Ca3As2O6 (P2_1/c, No. 14), temperature: 300 / DFT-PBEsol / phonon contribution to the thermal conductivity along c at room temperature (Peierls–Boltzmann equation, GGA-PBEsol): 1.25 W/(m K)
Au3InO6 (C2/m), temperature: 300 / DFT-PBEsol / phonon contribution to the thermal conductivity along c at room temperature (Peierls–Boltzmann equation, GGA-PBEsol): 3.86 W/(m K)
ZnBe4Te5 (R3m, No. 160), temperature: 300 / DFT-PBEsol / phonon contribution to the thermal conductivity along c at room temperature (Peierls–Boltzmann equation, GGA-PBEsol): 12.12 W/(m K)
CoBO3 (R-3c, No. 167), temperature: 300 / DFT-PBEsol / phonon contribution to the thermal conductivity along c at room temperature (Peierls–Boltzmann equation, GGA-PBEsol): 56.10 W/(m K)
Be10O7N2 (P3m1, No. 156), temperature: 300, grain: 20 / DFT-PBEsol / phonon contribution to the thermal conductivity along c at room temperature (Peierls–Boltzmann equation, GGA-PBEsol): 70.27 W/(m K)
zinc blende BeO, temperature: 300, grain: 20 / DFT-PBEsol / phonon contribution to the thermal conductivity along c at room temperature (Peierls–Boltzmann equation, GGA-PBEsol): 426.15 W/(m K); vs measured: BeO (P63mc): thermal conductivity = 2.2 W/(cm K), or 220 W/(m K) (ceramic, 99.5% BeO)
AuAlTe2 (I-42d), temperature: 300 / DFT-PBEsol / phonon contribution to the thermal conductivity along c at room temperature (Peierls–Boltzmann equation, GGA-PBEsol): 0.55 W/(m K)
Rb2GaAlSn4 (Cc, No. 9), temperature: 300 / DFT-PBEsol / phonon contribution to the thermal conductivity along c at room temperature (Peierls–Boltzmann equation, GGA-PBEsol): 0.38 W/(m K)
periclase (MgO), temperature: 300, grain: 20 / DFT-PBEsol / phonon contribution to the thermal conductivity along c at room temperature (Peierls–Boltzmann equation, GGA-PBEsol): 53.67 W/(m K); vs measured: thermal conductivity = 38 W/(m K) (polycrystal, 311 K, spectroscopically pure)
zinc blende ZnS, temperature: 300 / DFT-PBEsol / phonon contribution to the thermal conductivity along c at room temperature (Peierls–Boltzmann equation, GGA-PBEsol): 40.98 W/(m K); vs measured: thermal conductivity = 0.26 W/(cm K) (zincblende, 300 K)
wurtzite AlN (P6_3mc, No. 186), temperature: 300, grain: 20 / DFT-PBEsol / phonon contribution to the thermal conductivity along c at room temperature (Peierls–Boltzmann equation, GGA-PBEsol): 288.20 W/(m K); vs measured: thermal conductivity = 170 W/(m K) (manufacturer's data)
LiVS2 (R3m, No. 160), temperature: 300 / DFT-PBEsol / phonon contribution to the thermal conductivity along c at room temperature (Peierls–Boltzmann equation, GGA-PBEsol): 3.67 W/(m K)
TmCuZnS3 (R3m), temperature: 300 / DFT-PBEsol / phonon contribution to the thermal conductivity along c at room temperature (Peierls–Boltzmann equation, GGA-PBEsol): 6.55 W/(m K)
BaCaMgWN4 (P21/c), temperature: 300 / DFT-PBEsol / phonon contribution to the thermal conductivity along c at room temperature (Peierls–Boltzmann equation, GGA-PBEsol): 3.23 W/(m K)
BeGeP2 (I-42d), temperature: 300 / DFT-PBEsol / phonon contribution to the thermal conductivity along c at room temperature (Peierls–Boltzmann equation, GGA-PBEsol): 58.10 W/(m K)
zircon-type LuVO4, temperature: 300 / DFT-PBEsol / phonon contribution to the thermal conductivity along c at room temperature (Peierls–Boltzmann equation, GGA-PBEsol): 6.85 W/(m K); vs measured: thermal conductivity = 9.77 W/(m K) (zircon type, along c)
cassiterite (SnO2), temperature: 300, grain: 20 / DFT-PBEsol / phonon contribution to the thermal conductivity along c at room temperature (Peierls–Boltzmann equation, GGA-PBEsol): 49.80 W/(m K); vs measured: thermal conductivity = 98 W/(m K) (along c, 300 K)
CuBe18BSe20 (P-42m, No. 111), temperature: 300 / DFT-PBEsol / phonon contribution to the thermal conductivity along c at room temperature (Peierls–Boltzmann equation, GGA-PBEsol): 26.33 W/(m K)
Sr2AgSc2Ge2VO12 (I4_1/acd, No. 142), temperature: 300 / DFT-PBEsol / phonon contribution to the thermal conductivity along c at room temperature (Peierls–Boltzmann equation, GGA-PBEsol): 1.38 W/(m K)
Cu2S (P43212), temperature: 300 / DFT-PBEsol / phonon contribution to the thermal conductivity along c at room temperature (Peierls–Boltzmann equation, GGA-PBEsol): 1.22 W/(m K); vs measured: Cu2S (phase not stated): thermal conductivity = 0.00418 W/(cm K) (293.2 K)